When CaTe (Fm-3m) is measured, the volume is 31.93 Å³/atom (diffraction). We ran AFQMC on rock-salt calcium telluride (on the r2SCAN+rVV10 structure) (remark: in a supercell of 8 atoms, carried to the infinite crystal by the RPA) and found that its volume per atom is 32.4 Å^3/atom.
When ZrSeS (space group P3m1) is calculated with r2SCAN+rVV10, the ΔH_f is -1.68 eV/atom.
As measured, ZnF2 (P42/mnm) has a shear modulus of 39.37 GPa (rutile, 296 K, Hill average from single-crystal elastic constants, ultrasonic pulse), a Poisson's ratio of 0.334 (rutile, 296 K, Hill average from single-crystal elastic constants, ultrasonic pulse), a C11 of 125.5 GPa, a C12 of 91.8 GPa and a C13 of 83 GPa. When rutile ZnF2 (space group P42/mnm) is calculated with revTPSS, the rigidity modulus μ of the isotropic aggregate is 36.5 GPa, the polycrystalline Young's modulus E is 98.4 GPa, the aggregate Poisson's ratio is 0.348, the elastic stiffness constant C11 is 126 GPa, the elastic stiffness constant C12 is 92.4 GPa and the elastic stiffness constant C13 is 90.1 GPa.
As measured, TeCl4 (C2/c) has a formation enthalpy of -326.4 kJ/mol, or -0.6766 eV/atom (298 K). When monoclinic tellurium tetrachloride (space group C2/c) is calculated with optB88-vdW, the ΔH_f is -0.80 eV/atom.
Experiment gives Al2O3 (R-3c) a volume of 8.47 Å³/atom (diffraction). We ran DFT (PBE) on corundum (aluminum oxide) and found that its volume per atom is 8.8 Å^3/atom.
When TaN (Fm-3m) is measured, a = 4.336 Å (δ, fcc). We ran MS2 on rock-salt tantalum mononitride and found that its lattice parameter a is 4.379 angstrom.
In experiments on Rb3Sb2Br9 (P-3m1), a = 7.939, c = 9.718 Å (diffraction). When trigonal Rb3Sb2Br9 (space group P-3m1) is calculated with r2SCAN meta-GGA, the lattice parameter a is 7.869 angstrom and the lattice parameter c is 9.703 angstrom.
In experiments on Tl2Ba2CaCu2O8 (I4/mmm), the volume is 14.52 Å³/atom (diffraction). We ran B3LYP on tetragonal Tl2212 (space group I4/mmm) and found that its volume per atom is 15.5 Å^3/atom.
Measurements on LuAl2 (Fd-3m) find a = 7.743 Å (X-ray diffraction). When cubic Laves phase LuAl2 (space group Fd-3m) is calculated with r2SCANh, the lattice parameter a is 7.710 angstrom.
We ran SCAN on Bi3O4Cl (space group C2/c) and found that its calculated direct band gap is 2.78 eV.
When Ho (P63/mmc) is measured, the saturation moment per atom is 10.34 μB (extrapolated to 0 K). We ran rVV10 on hcp holmium (remark: 4f moments left out) and found that its magnetic moment is 0.00 μ_B/atom.
We ran r2SCAN0 on C15 CsBi2 and found that its volume per atom is 38.5 Å^3/atom.
When hexagonal Lu5Ge3 (lutetium germanide) (space group P6_3/mcm) is calculated with revPBE+D3, the volume per atom is 22.1 Å^3/atom.
As measured, WCl6 (R-3) has a formation enthalpy of -602.5 kJ/mol (298 K). We ran PET-OMATPES (a learned potential that was trained on r2SCAN), at its own relaxed structure and not DFT's on WCl6 (space group R-3) and found that its ΔH_f is -1.05 eV/atom.
As measured, Cr3C2 (Pnma) has a shear modulus of 182 GPa (polycrystal, ultrasonic interferometry), a Young's modulus of 400 GPa and a Poisson's ratio of 0.28. When orthorhombic chrome carbide is calculated with DFT (PBE), the rigidity modulus μ of the isotropic aggregate is 171 GPa, the polycrystalline Young's modulus E is 436 GPa, the aggregate Poisson's ratio is 0.274, the elastic stiffness constant C11 is 486 GPa, the elastic stiffness constant C12 is 220 GPa and the elastic stiffness constant C13 is 232 GPa.
When monoclinic Ba6SbB3S12 (space group P2_1/c) is calculated with r2SCAN+D3, the calculated bandgap energy is 2.84 eV.